DFT results

the Cd-Zr-Zn-Sn compound CdZrZnSn (Pmmm) was studied in DFT (PBEsol) (remark: without LO-TO splitting), where its maximum zone-center phonon frequency (no LO-TO splitting) equals 212 cm^-1.
Within DFT (PBEsol), Zr₂Cu₃Si (zirconium copper silicide) (R3̄m) is found to have a cell volume per atom of 14.6 Å3/atom.
RbLiZnO₂ (rubidium lithium zinc oxide) (P3m1) was studied in DFT (PBEsol), where its ΔH_f equals -1.50 eV per atom.
Within DFT (r2SCAN), SrCaPt2Ge2Si4 (Amm2) is found to have a ΔH_f of -0.66 eV per atom.
Hg₅S₂Se₃ (R3m) was studied in DFT (r2SCAN), where its ΔH_f equals -0.24 eV per atom.
K₂Sn₂TeSe₅ (P1) was studied in DFT (r2SCAN), where its ΔH_f equals -0.73 eV per atom.
Within r2SCAN+rVV10, Sr2Ni4SiGe3 (Amm2) is found to have a ΔH_f of -0.55 eV per atom.
Within DFT (PBEsol), half-Heusler TiPtGe (F-43m) (+0.75% uniaxial strain along [110]) is found to have a static dielectric constant ε_0 of 24.1.
Within DFT (r2SCAN), In₃SbTe₂ (I4/mmm) (remark: without LO-TO splitting) is found to have a maximum zone-center phonon frequency (no LO-TO splitting) of 125 cm^-1.
the Y-Pd-Li-Hg compound Y₆Pd₂LiHg₃ (I4mm) was studied in r2SCAN+SOC, where its calculated energy band gap equals 0.00 eV.
Sn₅SiGe₂ (Cm) was studied in DFT (r2SCAN), where its ΔH_mix relative to Si₃Ge (C2/m) and Sn₃Ge (C2/m) equals 26.53 meV per atom.
Within PET-OMAD-S (machine-learned potential), Y₂ZrN₂ (yttrium zirconium nitride) (R3̄m) (remark: doubtful: it includes the strain energy of another functional's geometry) is found to have a ΔH_f of -1.53 eV per atom.
MoPt3 (P4/mmm) was studied in DFT (PBEsol) (remark: doubtful), where its intrinsic resistivity at 300 K equals 8.8 micro-ohm cm.
Within r2SCAN+D3(BJ)-ATM+SOC, Rb₂AuCuSe₂ (rubidium gold copper selenide) (C2/m) (under uniaxial strain of +1% in the [001] direction) is found to have an energy difference ΔE with respect to the unstrained lattice of 0.440 meV per atom and a stress along the uniaxial loading direction (positive for tension) of 0.414 GPa.
Within DSH+SOC, Pb₃MgSe₂Te₂ (R3m) is found to have a calculated energy band gap of 0.42 eV.
HfSiS₄ (I4₁/amd) was studied in MACE-MPA-0 (machine-learned potential), where its second-order elastic constant C44 equals 40.58 GPa, its polycrystalline Poisson's ratio ν (Hill average) equals 0.333, its polycrystalline longitudinal sound velocity equals 5.243 km s⁻¹, its S-wave velocity of the polycrystalline material equals 2.621 km s⁻¹ and its Debye temperature Θ_D from the average sound velocity equals 316.6 K.
FrInO₂ (francium indium oxide) (I4̄2d) (under uniaxial strain of +2% in the [100] direction) was studied in DFT (r2SCAN), where its energy difference ΔE with respect to the unstrained lattice equals 1.749 meV per atom and its stress along the uniaxial loading direction (positive for tension) equals 1.319 GPa.
Within hybrid DFT (HSE06), MgZn3Se4 (R3m) is found to have a ρ_calc of 4.651 g/cm³, a nearest-neighbor distance averaged over all atoms of 2.478 Å, a cell parameter a of 4.071 Å, a c-axis lattice parameter of 40.02 Å and an average distance from the Mg site to its 4 nearest neighbors of 2.543 Å.
Within DFT (r2SCAN), the Mg-Ir-Zn compound Mg₂Ir₃Zn₃ (Amm2) is found to have a cell volume per atom of 14.9 Å3/atom.
Si₂SnGe (Cc) (under uniaxial strain of +1% in the [001] direction) was studied in LAK, where its calculated direct gap E_g,dir equals 1.124 eV.
Within hybrid DFT (HSE06), MgSeO4 (I-4) is found to have a minimum optical phonon frequency ω_min at the Γ point (imaginary modes negative) of 92.20 cm^-1.
Within DFT (PBEsol), CdBe₄S₂Se₃ (Imm2) (under uniaxial strain of +3% in the [010] direction) is found to have a cell volume per atom of 17.9 Å3/atom.
NbRhCo2 (P4/mmm) was studied in DFT (r2SCAN), where its ρλ perpendicular to the c-axis equals 10.45 10⁻¹⁶ Ω m² and its ρλ product along [001] equals 9.563 10⁻¹⁶ Ω m².
Cu₂GeS₃ (Imm2) was studied in DFT (LDA), where its calculated energy band gap equals 0.00 eV. As measured, Cu2GeS3 (Cc) has a band gap of 1.59 eV (exciton photoluminescence).